Compound	Symmetry	System	measured	Theory	Result
MgGa₂GeN₄	I4̄2m	-	-	G₀W₀@r2SCAN	calculated target G0W0 bandgap for the scissors-shifted spectrum 3.81 eV; quasi-particle gap from single-shot GW 3.81 eV
antiperovskite Sr3SbN	Pm-3m	gap: G0W0, wavelength: 193, thickness: 500	optical gap 1.15 eV (at an unstated temperature, by diffuse reflectance, on a powder)	G₀W₀@r2SCAN	calculated target G0W0 bandgap for the scissors-shifted spectrum 1.17 eV
half-Heusler NbRuSb	F4̄3m	gap: G0W0, wavelength: 589, thickness: 50	-	G₀W₀@r2SCAN	calculated target G0W0 bandgap for the scissors-shifted spectrum 0.59 eV
Mg4Te3Se	Pmn21	gap: G0W0, wavelength: 589, thickness: 30	-	G₀W₀@r2SCAN	calculated target G0W0 bandgap for the scissors-shifted spectrum 4.19 eV; quasi-particle gap from single-shot GW 4.19 eV
Mg₃Te₂Se	R3̄m	-	-	G₀W₀@r2SCAN	calculated target G0W0 bandgap for the scissors-shifted spectrum 2.49 eV; quasi-particle gap from single-shot GW 2.49 eV
wurtzite ZnS	-	gap: G0W0, wavelength: 589, thickness: 500	band gap 3.91 eV (2H, 2 K, gap at Gamma)	G₀W₀@r2SCAN	calculated target G0W0 bandgap for the scissors-shifted spectrum 3.84 eV